First-principles data

cubic Ca₂FeMoO₆ in Fm3̄m / r²SCAN / density of states within about 0.2 eV of the Fermi level 0.162 states/eV per atom / spin polarisation near the Fermi level -100 % / largest spin moment on one atom 3.929 μB [expt.: Ca2FeMoO6 (P21/c): ordered moment = 4 μB (for Fe, neutron diffraction)]
Hf<sub>2</sub>TlC MAX phase, under uniaxial strain of -3% in the [0001] direction / LDA / density of states within about 0.2 eV of the Fermi level 0.265 states/eV per atom
Ga<sub>5</sub>NP<sub>2</sub>As<sub>2</sub> in R3m, same cell size and shape as Al<sub>5</sub>NP<sub>2</sub>As<sub>2</sub> / revTPSS / density of states within about 0.2 eV of the Fermi level 0.060 states/eV per atom
intermetallic IrNiCu<sub>3</sub>Al<sub>5</sub> in Cm, [100], [010] shear strain component = +4.5% / vdW-DF-C09 / density of states within about 0.2 eV of the Fermi level 0.313 states/eV per atom
Hf<sub>2</sub>Ir<sub>2</sub>CoNiAl<sub>2</sub> in P-4m2 / GGA-PBEsol / density of states within about 0.2 eV of the Fermi level 0.498 states/eV per atom / spin polarisation near the Fermi level 17.79 % / largest spin moment on one atom 0.993 μB
AlB<sub>2</sub>N<sub>2</sub>Sb in P3m1, same cell size and shape as AlB<sub>2</sub>N<sub>2</sub>As / HSE / density of states within about 0.2 eV of the Fermi level 0.125 states/eV per atom
NbMo in Pm-3m / GW (G0W0@PBEsol) / density of states within about 0.2 eV of the Fermi level 0.578 states/eV per atom / mean Fermi velocity 8.308 10⁵ m/s
intermetallic V<sub>5</sub>Co in Cmmm / GGA-PBEsol / density of states within about 0.2 eV of the Fermi level 0.946 states/eV per atom
hafnium vanadium carbide HfV<sub>2</sub>C<sub>2</sub> in P3m1, same cell size and shape as HfTi<sub>2</sub>C<sub>2</sub> / GGA-PBEsol / density of states within about 0.2 eV of the Fermi level 0.795 states/eV per atom / spin polarisation near the Fermi level 1.98 % / largest spin moment on one atom 0.746 μB
lanthanum palladium arsenide La<sub>2</sub>PdAs<sub>2</sub> in P6<sub>3</sub>/mmc, under biaxial strain of +3% in the (0001) plane / GGA-PBEsol / density of states within about 0.2 eV of the Fermi level 0.126 states/eV per atom / energy relative to the unstrained cell 22.28 meV/atom / mean in-plane stress, positive in tension 4.774 GPa
lanthanum vanadium boride La<sub>2</sub>V<sub>2</sub>B<sub>3</sub> in C2/m, same cell size and shape as La<sub>2</sub>V<sub>2</sub>C<sub>3</sub> / GGA-PBEsol / density of states within about 0.2 eV of the Fermi level 0.744 states/eV per atom
intermetallic Mo<sub>5</sub>Ag<sub>3</sub> in Cmm2 / r²SCAN / density of states within about 0.2 eV of the Fermi level 0.674 states/eV per atom
manganese palladium germanide Mn<sub>2</sub>Pd<sub>3</sub>Ge in P-3m1, pressure: 6 GPa / r²SCAN / density of states within about 0.2 eV of the Fermi level 0.386 states/eV per atom / spin polarisation near the Fermi level -9.63 % / shear modulus (Hill average) 32.76 GPa / Young's modulus (Hill average) 92.57 GPa / elastic constant C11 262.0 GPa / elastic constant C12 149.7 GPa
fluorite-type NiSi<sub>2</sub>, under biaxial strain of +1.5% in the (001) plane / r²SCAN / density of states within about 0.2 eV of the Fermi level 0.273 states/eV per atom / mean Fermi velocity 6.735 10⁵ m/s / energy relative to the unstrained cell 1.933 meV/atom / mean in-plane stress, positive in tension 2.193 GPa
AgPtCu2 in P2/c, +2% biaxial strain in the (001) plane / r²SCAN / density of states within about 0.2 eV of the Fermi level 0.362 states/eV per atom / energy relative to the unstrained cell 8.667 meV/atom / mean in-plane stress, positive in tension 4.691 GPa
intermetallic Ir<sub>2</sub>Ni in P-3m1 / r2SCAN+SOC / density of states within about 0.2 eV of the Fermi level 1.223 states/eV per atom
lanthanum nickel oxide LaNiO<sub>3</sub> in R-3c / TM / density of states within about 0.2 eV of the Fermi level 0.310 states/eV per atom
intermetallic YHf<sub>2</sub>Al<sub>4</sub> in I4/mmm, under biaxial strain of +1.6% in the (001) plane / rSCAN (remark: doubtful: the average over energy may be far from the value at the Fermi level itself, and can even change the other way) / density of states within about 0.2 eV of the Fermi level 0.733 states/eV per atom
Ga<sub>3</sub>B<sub>2</sub>Sb<sub>5</sub> in I-4m2 / GGA-PBEsol / density of states within about 0.2 eV of the Fermi level 0.052 states/eV per atom
intermetallic InTaNi<sub>2</sub> in P4/mmm / r²SCAN / density of states within about 0.2 eV of the Fermi level 0.513 states/eV per atom / mean Fermi velocity 4.213 10⁵ m/s / shear modulus (Hill average) 53.79 GPa / Young's modulus (Hill average) 144.8 GPa / elastic constant C11 216.9 GPa / elastic constant C12 147.3 GPa
intermetallic VZnCd<sub>2</sub>Ga<sub>3</sub> in C2/m / HSE12 / density of states within about 0.2 eV of the Fermi level 0.232 states/eV per atom
intermetallic Na<sub>2</sub>CdPb in Cmcm / PBEsol+D3 / density of states within about 0.2 eV of the Fermi level 0.302 states/eV per atom
intermetallic SrYMg<sub>4</sub>Pt<sub>2</sub> in Amm2, under uniaxial strain of +1% in the [100] direction / BEEF-vdW / density of states within about 0.2 eV of the Fermi level 0.580 states/eV per atom
intermetallic Pd<sub>3</sub>Au<sub>2</sub>Ga<sub>2</sub> in C2/m, under uniaxial strain of -3% in the [001] direction / vdW-DF2 (remark: doubtful: the cells may differ in a second way, such as a distortion that only some of them made, so their differences needn't come from the stated change) / density of states within about 0.2 eV of the Fermi level 0.343 states/eV per atom